Simulation summary

In the lab, Ti (P63/mmc) at ambient pressure shows a volume of 17.64 Å³/atom (diffraction).
Task: estimate the PET-OMat-S (machine-learned potential) result for Ti in P6/mmm (P = 4 GPa).
Answer: volume 16.5 Å³ per atom

Measurements on MgO (Fm-3m) find a volume of 9.34 Å³/atom (diffraction).
Q: What does PBE give for periclase (MgO)?
A: The volume is 9.6 Å³ per atom.

In experiments on GaAs (F-43m) at ambient pressure, the volume is 22.59 Å³/atom (diffraction).
Task: estimate the PBEsol result for zinc-blende GaAs in F-43m (at 6 GPa).
Answer: volume 21.1 Å³ per atom

Measurements on KLiTe (P4/nmm) find a volume of 30.12 Å³/atom (diffraction).
Q: What does PBEsol give for KLiTe in P4/nmm?
A: The volume is 28.9 Å³ per atom.

In experiments on Ag (Fm-3m), the volume is 16.87 Å³/atom (diffraction).
Task: estimate the PBEsol result for Ag in Im-3m.
Answer: volume 16.8 Å³ per atom

Measurements on unstrained GaP (F-43m) find a volume of 20.24 Å³/atom (diffraction).
Task: estimate the PBE result for zinc-blende GaP in F-43m (-2.25% biaxial strain in the (001) plane).
Answer: volume 20.4 Å³ per atom

Measurements on YS (Fm-3m) find a volume of 20.65 Å³/atom (diffraction).
Task: estimate the PBEsol result for rock salt YS.
Answer: volume 20.3 Å³ per atom

Task: estimate the PBEsol result for TiNbCN in P4/mmm.
Answer: volume 10.2 Å³ per atom

Q: What does LDA give for TaRuN in P4/nmm?
A: The volume is 11.5 Å³ per atom.

Q: What does PBE give for PbCdSe2 in R-3m?
A: The volume is 26.6 Å³ per atom.

Task: estimate the PBEsol result for CuSn3 in P4/mmm.
Answer: volume 22.2 Å³ per atom

Experimentally, CdTe (F-43m) has a volume of 34.01 Å³/atom (diffraction).
Task: estimate the PBEsol result for cubic CdTe.
Answer: volume 34.4 Å³ per atom

Q: What does MACE-MPA-0 (machine-learned potential) give for Cs2TeI6 in Fm-3m (at 0.5 GPa)?
A: The volume is 47.0 Å³ per atom.

In experiments on TiSi2 (Fddd), the volume is 14.14 Å³/atom (diffraction).
Q: What does LDA give for C49-TiSi2?
A: The volume is 13.6 Å³ per atom.

When AlSb (F-43m) at ambient pressure is measured, the volume is 28.86 Å³/atom (diffraction).
Q: What does PBEsol give for B3 AlSb (P = 6 GPa)?
A: The volume is 26.8 Å³ per atom.

Task: estimate the PBE result for CoAl in P213.
Answer: volume 12.1 Å³ per atom